Simulation summary

trigonal MgGeO2 (space group P3m1, #156) was studied in vdW-DF-C09, where its theoretical E_g (direct) equals 1.219 eV. Within LDA, zinc-blende BeS (space group F-43m, #216) is found to have a theoretical E_g (direct) of 5.630 eV. cubic Na6Se2O8FCl (space group Fm-3m, #225) was studied in HSE06, where its theoretical E_g (direct) equals 5.838 eV. cubic ordered Ge0.125Si0.875 (space group P-43m, #215) (-2.25% biaxial strain in the (001) plane) was studied in LDA (remark: doubtful: the gap is so narrow that the bands may be crossed or inverted), where its theoretical E_g (direct) equals 0.078 eV. Within HSE06, alpha-quartz SiO2 (space group P3221, #154) is found to have a theoretical E_g (direct) of 7.972 eV. Measurements on SiO2 (P42/mnm) find an optical gap of 8.75 eV (single crystal, 290 K, optical absorption threshold). 2H-WSe2 (-0.8% biaxial strain in the (0001) plane) was studied in LDA, where its theoretical E_g (direct) equals 1.731 eV. In the lab, unstrained WSe2 (2H, P63/mmc) shows a smallest direct gap of 1.73 eV. ZnGePAs (space group I212121) (+2% uniaxial strain along [010]) was studied in HSE06@PBE, where its theoretical E_g (direct) equals 1.199 eV. Within HSE06@PBE, tetragonal NaMgSb (space group P4/nmm, #129) is found to have a theoretical E_g (direct) of 1.711 eV. orthorhombic GaAlNP (space group Pmc21, #26) was studied in PBE, where its theoretical E_g (direct) equals 0.818 eV. Within HSE06, Li2ScInI6 (space group Fm-3m) is found to have a theoretical E_g (direct) of 2.540 eV. Within r2SCAN, tetragonal Ag2InTaO5 (space group P4mm, #99) (remark: doubtful: the gap is so narrow that the bands may be crossed or inverted) is found to have a theoretical E_g (direct) of 0.385 eV. Within revPBE+D3(BJ), Ba3SrTe4 (space group Pm-3m) (+2% uniaxial strain along [110]) is found to have a theoretical E_g (direct) of 1.607 eV. Within HSE06@PBE, trigonal ordered MoS1.75Se0.25 (space group P3m1, #156) (at 3 GPa) is found to have a theoretical E_g (direct) of 2.001 eV. Sr2Hf2O5Te (space group I422) was studied in HSE06@PBE, where its theoretical E_g (direct) equals 2.933 eV. Within HSE06@PBE, cubic ordered Sn0.25Si0.75C (space group P-43m, #215) (at 4 GPa) is found to have a theoretical E_g (direct) of 2.555 eV. Within HSE06, monoclinic ZrSi3O8 (space group Pm, #6) is found to have a theoretical E_g (direct) of 5.796 eV.